DFT results

InN₂Y (space group R3̄m, no. 166) by PET-MAD-S 1.6 (machine-learned potential) (remark: without LO-TO splitting) => highest Γ-point phonon frequency 572 cm^-1
Co₇Ge₆Ti₄ (space group Im3̄m, no. 229), +1% uniaxial deformation along [111] by PBEsol => theoretical band gap Eg 0.00 eV
CsRbMnO2 (space group P212121) by PBE+U => magnetization M 0.00 μB per atom
GeLaPt (space group I4₁md, no. 109) by r²SCAN => E_form -1.22 eV/atom
Nb₂O₈VW (space group Cmm2, no. 35) by SevenNet-l3i5 (machine-learned potential) => minimum optical phonon frequency ω_min at the Γ point (imaginary modes negative) 68.77 cm^-1
KOSV (space group Pmm2, no. 25) by r²SCAN => N(E) within ~0.2 eV of EF 0.262 states/eV per atom, ⟨vF⟩ 3.048 10⁵ m/s, spin polarization near the Fermi level 100 %, largest atomic spin magnetic moment 1.880 μ_B
Mg3ZnSe4 (space group P4/mmm) by PBE+D3 => E_form -1.09 eV/atom
wurtzite GeSi (space group P6₃mc, no. 186), +2% (0001) biaxial strain by PBEsol (remark: without LO-TO splitting) => highest Γ-point phonon frequency 396 cm^-1 [experiment: Si0.5Ge0.5 (diamond-type random alloy, Fd-3m): highest zone-centre phonon = 490 cm⁻¹ (film, 300 K, Raman scattering)]
NiO (space group P4/nmm, no. 129) by rev-vdW-DF2 => N(E) within ~0.4 eV of EF 0.948 states/eV per atom
BaCo₂LaO₆ (space group P4/mmm, no. 123), FM by LDA+U (remark: doubtful) => largest atomic spin magnetic moment 2.428 μ_B
TaNbBi2 (space group Imm2) by PBEsol => E_form 0.35 eV/atom
Mg₃O₅Zn₂ (space group R3̄m, no. 166), at a pressure of 2 GPa by PBE+U => direction-averaged hole mass mh (harmonic mean) 1.322 m_e
GePdPt₇Si₇ (space group Pm, no. 6), +2% (001) biaxial strain by PBEsol => first-shell Si bond distance (max.) 2.960 Å, strain perpendicular to the (001) plane -1.964 %
Al₂N₆Sc₃Y (space group C2, no. 5), -1% (001) biaxial strain by PBE => volume per atom 11.0 Å^3/atom
Ag₁₁CuSn₄ (space group Pmm2, no. 25), +2.4% (001) biaxial strain by PBE => unit-cell parameter a 4.910 Å, unit-cell edge length b 6.206 Å, unit-cell edge length c 10.21 Å, volumetric mass density 9.207 g/cc, average nearest-neighbor distance 2.939 Å, minimum distance from Sn to its nearest neighbors 2.925 Å
PtS₂, 2D sheet, ε_biax = +1.2% in plane by GFN1-xTB (tight binding) => ΔE vs. the undeformed cell 2.566 meV per atom, mean in-plane 2D stress (positive = tensile) 0.906 N/m
S₂Se₂TaW (space group P3m1, no. 156), -1.5% (0001) biaxial strain by PBE+D3(BJ) => N(E) within ~0.2 eV of EF 0.434 states/eV per atom, ΔE vs. the undeformed cell 7.269 meV per atom, mean in-plane stress (negative in compression) -3.960 GPa
InGaO3 (space group R-3), +0.8% biaxial strain in the (0001) plane by PBE+D3(BJ) => average electron effective mass 0.17 m_e
PdAuAgBi (space group R-3m), at 10 GPa by PET-MAD-S 1.6 (machine-learned potential) => volume per atom 17.9 Å^3/atom
As₂LiSn₂ (space group R3̄m, no. 166) by PET-MAD-S 1.6 (machine-learned potential) => bulk modulus B0 39 GPa
CoGeLi₂O₄ (space group P2/m, no. 10), +1% uniaxial deformation along [010] by PBEsol => volume per atom 8.9 Å^3/atom
ErNbO₄ (space group I4̄m2, no. 119), +1% (001) biaxial strain by PBEsol => unit-cell parameter a 4.033 Å, unit-cell edge length c 10.68 Å, volumetric mass density 6.200 g/cc, average nearest-neighbor distance 2.009 Å, minimum distance from Nb to its nearest neighbors 1.949 Å, first-shell Nb bond distance (max.) 2.034 Å
In3GaPAs3 (space group Pmm2), -3% biaxial strain in the (001) plane by PBE+D3(BJ) => ΔE vs. the undeformed cell 13.69 meV per atom, mean in-plane stress (negative in compression) -2.772 GPa
VMoC (space group P3m1), +0.5% biaxial strain in the (11-20) plane by r²SCAN => N(E) within ~0.2 eV of EF 0.480 states/eV per atom, ⟨vF⟩ 4.789 10⁵ m/s, ΔE vs. the undeformed cell 0.976 meV per atom, mean in-plane stress (negative in compression) 2.844 GPa
pyrochlore Cd₂O₇Ta₂, -1.5% (001) biaxial strain by CHGNet 0.3.0 (machine-learned potential) => ΔE vs. the undeformed cell 4.687 meV per atom, mean in-plane stress (negative in compression) -3.777 GPa
Br₆K₂PbSn (space group P4/m, no. 83), at a pressure of 4 GPa by HSE06@PBE => theoretical band gap Eg 0.79 eV
γ-InSe (space group R3m, no. 160), +1% uniaxial deformation along [0001] by LDA => theoretical band gap Eg 0.15 eV [experiment: unstrained InSe (R3m): band gap = 1.22 eV (modulated reflectance at room temperature)]
TiPtSiGe (space group Pmn21), +3% uniaxial strain along [100] by SCAN (remark: doubtful: the average over energy may be far from the value at the Fermi level itself, and can even change the other way) => N(E) within ~0.2 eV of EF 0.331 states/eV per atom
AlGa₄In₂ScSe₁₂ (space group P1, no. 1) by r²SCAN => theoretical band gap Eg 0.89 eV
Ge₂N₂O (space group Cmc2₁, no. 36), -3% (010) biaxial strain by PET-OMat-S (machine-learned potential) => ΔE vs. the undeformed cell 17.06 meV per atom, mean in-plane stress (negative in compression) -6.675 GPa
MoSi₄Ti₃ (space group Pm, no. 6), +2% uniaxial deformation along [010] by PBEsol => N(E) within ~0.2 eV of EF 0.668 states/eV per atom
Al₃CoTaTi (space group Amm2, no. 38) by vdW-DF-cx => volume per atom 14.8 Å^3/atom